Calculated properties

Calculations on PbSrHfNbO6 (F-43m) ((001) plane strained biaxially by -1%) with PBEsol yield a volume of 13.2 Å³/atom. With PET-OMAD-S (machine-learned potential), we obtain for Ta3WC4 (Pmmm) a volume of 10.8 Å³/atom. With r2SCAN, we obtain for GaAlPSb (P3m1) (remark: doubtful: it includes the strain energy of another functional's geometry) a formation energy of -0.30 eV/atom. Calculations on LiRh4Au2Cd (Pmmm) with LDA yield a formation energy of 0.14 eV/atom. Calculations on Sc3InN4 (P4/mmm) with PBE yield a formation energy of -1.33 eV/atom. Experimentally, YbMn2Sb2 (P-3m1) has an ordered moment of 3.6 μB (for Mn, give or take 0.1, by neutron diffraction). With WC, we obtain for YbMn2Sb2 (P-3m1) a largest spin moment on one atom of 3.596 μB. Calculations on dolomite-type SrB2SnO6 ((0001) plane strained biaxially by +1%) with PBE yield a strain normal to the (0001) plane of -1.173 %. Calculations on NaLiMn2O4 (Imma) with PBE+U yield a largest spin moment on one atom of 4.280 μB. With HSE06, we obtain for MgScLuO4 (I4mm) a calculated band gap of 4.22 eV. Calculations on SnSi3O8 (C2) (under 9 GPa pressure) with HSE06@PBE yield a calculated band gap of 5.15 eV. In the lab, AlGa3N4 (alloy, P63mc) shows a band gap of 3.95 eV (film, 106 nm, 300 K, spectroscopic ellipsometry). Calculations on AlGa3N4 (Cm) (+4.5% shear strain between [001] and [010]) with PBE0@PBE yield a calculated smallest direct gap of 4.437 eV. Calculations on AlB3N4 (Pmm2) (at 1 GPa) with revPBE+D3 yield a calculated band gap of 2.26 eV. Calculations on MnS2 (Pa-3) (nonmagnetic calculation) with PBEsol (remark: doubtful) yield a density of states within about 0.4 eV of the Fermi level of 1.244 states/eV per atom. Calculations on Pb2TiTaO6 (P4/mmm) (under uniaxial strain of +0.8% in the [110] direction) with PBEsol yield a density of states within about 0.2 eV of the Fermi level of 0.291 states/eV per atom, an energy relative to the unstrained cell of 0.246 meV/atom and a uniaxial stress, positive in tension of 1.060 GPa. Calculations on AlNi (R-3m) ((0001) plane strained biaxially by +1.5%) with PBEsol yield a strain normal to the (0001) plane of -0.793 %. With PBE, we obtain for Ti2CN (P4/mmm) (under uniaxial strain of +0.8% in the [100] direction) a volume of 9.9 Å³/atom.